## Cd7 Hg1 Te8 [F-43m]
G0W0@r2SCAN results
calculated E_g^G₀W₀: 1.44 eV

## In24 Mn1 O72 Si23 [P312]
r2SCAN results
calculated bandgap energy: 3.06 eV

## As4 Ga2 Si1 Zn1 [I-42m], (102)-oriented surface
r2SCAN+rVV10 results
valence band maximum below the vacuum level: 5.22 eV

## Ca3 La4 O9 [Cc], (22-1)-oriented surface
r2SCAN results
remark: may be polar
γ_surf: 1.10 J/m²

## ZrTeS [P21/m], orbitals: S Te Zr
r2SCAN+rVV10 results
Zr d character at the valence band maximum of the free-standing monolayer: 7 %
proportion of sulfur s states at the bottom of the conduction band of a free-standing single layer: 1 %
S p-projected share of the lowest unoccupied states of the isolated monolayer: 9 %
proportion of tellurium s states at the bottom of the conduction band of a free-standing single layer: 1 %
Te p-projected share of the lowest unoccupied states of the isolated monolayer: 8 %
proportion of zirconium s states at the bottom of the conduction band of a free-standing single layer: 1 %

## Al3 Co2 Lu3 [Cmcm], pair: Al Co
a learned potential results
energy cost of the most favorable two-atom site exchange from a machine learning interatomic potential, in cells relaxed by that potential and not by DFT: 0.54 eV
machine-learned potential energy difference, lowest competing ordering minus the given structure, in cells relaxed by that potential and not by DFT (smallest cells, or any size if clearly below that structure): 13 meV atom⁻¹

## Al1 Hf3 N1 [Cmcm], (001)-oriented surface
r2SCAN+rVV10 results
γ_surf: 2.34 J/m²

## Al2 Pd5 Y1 [I4/mmm], (100)-oriented surface
r2SCAN results
γ_surf: 1.64 J/m²

## Ag1 La1 O3 [R-3c]
r2SCAN+rVV10 results
theoretical density: 7.35 g/cc
ΔE vs. competing phases: 102 meV atom⁻¹
cohesive energy: 5.12 eV atom⁻¹
D(E_F): 0.17 per eV per atom

## Al1 Sr4 Zn3 [Pmm2]
r2SCAN results
maximum on-site magnetic moment: 0.04 μB
magnetization: 0.03 T
abs(P(E_F)): 1 %

## Ag2 Hg1 Sn1 Te4 [I-42m]
r2SCAN+rVV10 results
remark: with most of the surface rearranged
degree of elongation of the equilibrium particle shape: 1
flatness of the crystal's equilibrium form: 1.139
largest {hkl} Wulff area fraction: 49 %
mean specific surface energy of the Wulff polyhedron: 0.36 J/m²
E_form (5 nm NP): -0.044 eV atom⁻¹
Wulff shape sphericity Ψ: 0.93

## Dy1 O6 Sr2 Ta1 [P21/c], neutral oxygen vacancy
r2SCAN results
remark: 4f moments left out
vacancy-induced change in total magnetic moment: 0.00 μB

## Mo24 Pt1 W7 [Fm-3m]
PBEsol results
formation enthalpy: 0.01 eV atom⁻¹

## Cd3 Ge1 K2 P4 [Cm]
r2SCAN results
theoretical density: 4.04 g/cc
ΔE vs. competing phases: 41 meV atom⁻¹
cohesive energy: 2.56 eV atom⁻¹
D(E_F): 0.11 per eV per atom

## Rb2Sb4S7 [P21/c]
r2SCAN results
mean atomic volume: 29.5 Å³/atom
expt.: volume = 28.39 Å³/atom (diffraction)

## As4 Cd1 Ge2 Zn1 [I-4]
r2SCAN results
mean atomic volume: 23.9 Å³/atom

## Bi2 S3 Sb2 [R-3m]
r2SCAN+rVV10 results
B_0: 36 GPa

## Sn1 Te5 [P-3m1]
r2SCAN+rVV10 results
calculated bandgap energy: 0.00 eV

## Co1 Ru3 Sc4 [I4/mmm], (100)-oriented surface
r2SCAN results
r2SCAN molecular adsorption energy of H2O: -0.94 eV

## Ga1 N3 Zr4 [P63/mmc]
r2SCAN results
degree of elongation of the equilibrium particle shape: 1.3
flatness of the crystal's equilibrium form: 1
largest {hkl} Wulff area fraction: 38 %
mean specific surface energy of the Wulff polyhedron: 1.917 J/m²
E_form (5 nm NP): -1.396 eV atom⁻¹
Wulff shape sphericity Ψ: 0.93

## Li1 Pb1 Pd6 [P63/mmc]
r2SCAN results
B_0: 138 GPa

## Ca1 Ge2 Li1 Ni2 [P-3m1], (0001)-oriented surface
learned potential, on a structure that it relaxed and DFT didn't results
CO adsorption energy from a machine learning potential (structure relaxed with that potential, not DFT): -0.98 eV

## Cu1 V2 [Immm]
r2SCAN results
net spin moment: 0.00 Bohr magnetons per atom

## Nb3 O6 Ti1 [R-3]
r2SCAN+rVV10 results
shear modulus μ: 79 GPa
elastic modulus: 206 GPa